crystal; space group; system; functional; remark; formation energy from the elements [eV/atom]; observed
ordered Mg₀.₄Zn₀.₆S; R3m, #160; -; PBE+D3(BJ); doubtful: it includes the strain energy of another functional's geometry; -1.11; -
lithium cobalt nitride LiCo₆N₄; P6̄m2, #187; -; MACE-MPA-0 (machine-learned potential); doubtful: it relaxed to a cell whose proportions differ from the given one's by over 8%; 0.20; -
KB₂C₆; Amm2, #38; -; PBE; -; -0.08; -
C14 YOs2; P63/mmc; -; PBEsol; -; -0.28; formation enthalpy = -74.4 kJ/mol, or -0.257 eV/atom (powder, direct synthesis calorimetry at 1473 K)
Ba2CaZr3O9; P-3m1; -; SevenNet-0 (machine-learned potential); -; -3.21; -
AuCu3-type ScPd₃; -; -; LDA; -; -0.88; -
W₆PtAl intermetallic; Pm3̄, #200; -; PBEsol; -; -0.07; -
Ba₃In₂O₃Te₃; Imm2, #44; -; LAK; doubtful: it includes the strain energy of another functional's geometry; -1.60; -
Eu3La3Ga2O10; Fmm2; -; r2SCAN; -; -2.91; -
W2Mo2S3Te5; Pm; -; rev-vdW-DF2; -; -0.42; -
cadmium tin selenide CdSnSe₂; R3̄m, #166; -; LDA; doubtful: it includes the strain energy of another functional's geometry; -0.40; -
titanium molybdenum niobium sulfide TiMo₂NbS₈; P3m1, #156; -; LDA; doubtful: it includes the strain energy of another functional's geometry; -1.17; -
lanthanum scandium aluminum oxide La₂ScAl₃O₉; P3̄m1, #164; -; r2SCAN; -; -3.45; -
TiSiC₂; P3m1, #156; -; r2SCAN; doubtful: it includes the strain energy of another functional's geometry; -0.27; -
Nb6CN2; P312; -; r2SCAN; doubtful: it includes the strain energy of another functional's geometry; -0.95; -
CuCoSe2; P3m1; -; LDA; "not the ground state; doubtful: it includes the strain energy of another functional's geometry"; -0.03; -
HfZr2TiSi8; Amm2; -; r2SCAN; -; -0.59; -
TiSiO₄; C2, #5; -; revPBE; doubtful: it includes the strain energy of another functional's geometry; -2.83; -
yttrium niobium oxide YNbO₄; P2₁, #4; -; PBEsol; -; -3.17; -
lutetium gallium aluminum oxide Lu₂GaAlO₆; R3, #146; -; r2SCAN; -; -3.23; -
Ag₂PbAsI; P3m1, #156; -; LDA; -; -0.13; -
manganese zinc carbide Mn₃ZnC; Pm3̄m, #221; FM; RPBE; doubtful: it includes the strain energy of another functional's geometry; -0.08; -
barium aluminum titanium oxide BaAl₂TiO₆; R32, #155; -; PBEsol; -; -2.79; -
SiC₁₁; P6̄m2, #187; -; rev-vdW-DF2; -; 0.57; -
hafnium molybdenum titanium nitride HfMoTiN₃; P3m1, #156; -; PBE; doubtful: it includes the strain energy of another functional's geometry; -1.13; -
Sc₂In intermetallic; P6₃/mmc, #194; -; LDA; doubtful: it includes the strain energy of another functional's geometry; -0.44; -
FePtNi intermetallic; P3m1, #156; -; PET-OMat-S (machine-learned potential); -; -0.07; -
TiSiN2O; Cm; -; PBEsol; -; -1.74; -
GePbO₂; P4mm, #99; -; vdW-DF-cx; -; -1.25; -
triclinic CuWO₄; -; -; TPSS; doubtful: it includes the strain energy of another functional's geometry; -1.52; formation enthalpy = -1105 kJ/mol (298 K)
Zr4GeO10; R-3m; -; PBEsol; -; -2.98; -
TaNb₂AsO₁₀; Pm, #6; -; vdW-DF-C09; -; -2.34; -